When Tl2Sn2Se3 [R-3m] is calculated with PBE, the formation energy from the elements is -0.41 eV atom⁻¹.

We ran r2SCAN on BiRhS [Pca21] and found that its formation energy from the elements is -0.47 eV atom⁻¹.

We ran r2SCAN+rVV10 on Na2AlBS4 [C2/c] and found that its total (electronic + ionic) dielectric constant is 8.8.

We ran Boltzmann equation in r2SCAN on pyrite-type ruthenium ditelluride (temperature: 300) and found that its lattice thermal conductivity (κxx + κyy + κzz)/3 at 300 K in r2SCAN is 17.04 W/(m·K).

We ran phonons alone in PBEsol, at 300 K on YThP2 [P4/mmm] and found that its electron λ_mfp(300 K) is 13.1 nm.

When MgAl2Ge2 [P-3m1] is calculated with r2SCAN, the D_calc is 3.78 g/cm3, the energy above the convex hull of competing phases is -25 meV/atom, the energy of cohesion is 3.46 eV atom⁻¹ and the density of states at the Fermi energy is 0.09 per eV per atom.

We ran PBE on TcSi2 [I4/mmm] and found that its volume per atom is 13.2 Å3/atom.

When Cs3TaSe4 [Pnma] is calculated with r2SCAN+rVV10, the magnetic moment is 0.00 Bohr magnetons per atom.

When Na2BaO2 [P-3m1] is calculated with the Wannier-Mott model (on r2SCAN's masses and permittivity), the Wannier-Mott exciton binding energy is 0.412 eV and the Wannier exciton Bohr radius aX is 5.3 Å.

When K2TiOF4 [Pnma] is calculated with r2SCAN+rVV10, the computed direct band gap is 3.37 eV.

When K2PdAs2 [Cmcm] is calculated with r2SCAN, of the electrons alone, the optical refractive index is 2.700.

When La2ThO4Te [P4/mmm] (temperature: 300) is calculated with Boltzmann equation in PET-MAD (on a structure that the potential relaxed and DFT didn't), the cutoff MFP giving half of the total lattice thermal conductivity at 300 K by the BTE with a machine-learned force field is 28.5 nm.

We ran r2SCAN on KInO2 [Fd-3m] and found that its pressure coefficient of the mean refractive index is -3.32 10⁻³ per GPa, its stress-optical constant C_max is 5.77 per TPa, its highest AO figure of merit for longitudinal acoustic waves is 2.25 10⁻¹⁵ s³/kg and its maximum Brillouin figure of merit n⁷p²/(ρv) is 40.6 10⁻⁹ m² s/kg.

We ran r2SCAN+rVV10 on CrSCl [I41md] and found that its formation energy from the elements is -1.28 eV atom⁻¹.

We ran r2SCAN+U on CuNiO2 [C2/m] and found that its volume per atom is 9.6 Å3/atom.

When CaZn2As2 [P-3m1] is calculated with r2SCAN, averaged at 300 K, the mean hole effective mass mh* is 0.33 m_e.

We ran DD-r2SCANH with spin-orbit coupling on NaSnN [P63mc] and found that its Eg^dir − Eg (DD-r2SCANH) is 0.40 eV.

We ran r2SCAN on LiAgMgS2 [P3m1] and found that its formation energy from the elements is -1.07 eV atom⁻¹.

When CsScS2 [P63/mmc] is calculated with r2SCAN+rVV10, the formation energy from the elements is -2.01 eV atom⁻¹.

When CsCl-type IrGa [Pm-3m] is calculated with r2SCAN, the volume per atom is 13.9 Å3/atom. Experimentally, it has a volume of 13.55 Å³/atom (diffraction).

When AcAgSb2 [P4/nmm] is calculated with r2SCAN+rVV10, the volume per atom is 28.3 Å3/atom.

We ran PBEsol on Ru2ZrGa [Fm-3m] and found that its D_calc is 10.01 g/cm3 and its density of states at the Fermi energy is 0.93 per eV per atom.

We ran r2SCAN on KFe2As2 [I4/mmm] and found that its volume per atom is 21.7 Å3/atom.

When TlGaF4 [C2/c] is calculated with HSE06, the computed band-gap energy is 5.58 eV.

When TaSbO4 [C2/c] is calculated with r2SCAN+D4, the formation energy from the elements is -2.46 eV atom⁻¹.

We ran PBEsol on NaRu2P2 [I4/mmm] and found that its square-wire resistivity ρ (w = 8 nm, T = 300 K) is 42.4 μΩ-cm.

When ZnPd2AuO6 [Cmmm] is calculated with r2SCAN, the formation energy from the elements is -0.63 eV atom⁻¹.

We ran r2SCAN on Hf2CoGa8 [P4/mmm] and found that its formation energy from the elements is -0.36 eV atom⁻¹.

We ran r2SCAN+rVV10 on KCu2NbS4 [Ama2] and found that its formation energy from the elements is -0.98 eV atom⁻¹.

When BaCu2S2 [P-3m1] is calculated with r2SCAN+rVV10, the total (electronic + ionic) dielectric constant is 14.1.

We ran r2SCAN on Mn2FeB4 [Immm] and found that its D_calc is 6.05 g/cm3, its energy of cohesion is 5.40 eV atom⁻¹ and its density of states at the Fermi energy is 0.344 per eV per atom.

We ran r2SCAN+rVV10 on NbWO2Cl4 [C2/m] and found that its ratio of the largest to the intermediate principal plasma frequency is 14.3.